We ran DFT (LDA) on Sc2Se [I4/mmm] (on the lattice of Sc2Te) and found that its DOS near E_F (about ±0.2 eV) is 0.922 states/eV per atom. We ran BEEF-vdW on NiAg₂Zn₃ [P4/mmm, tetragonal] and found that its DOS near E_F (about ±0.2 eV) is 0.387 states/eV per atom. When SnZrSe₃Te [P3m1, trigonal] is calculated with r2SCAN+rVV10, the ΔE_f is -0.9 eV/atom. We ran HSE06+D3(BJ) on NiSe₂ [P3̄m1, trigonal] and found that its V/N is 17 Å³ per atom. In the lab, NiSe2 (Pa-3) shows a volume of 17.65 Å³/atom (diffraction).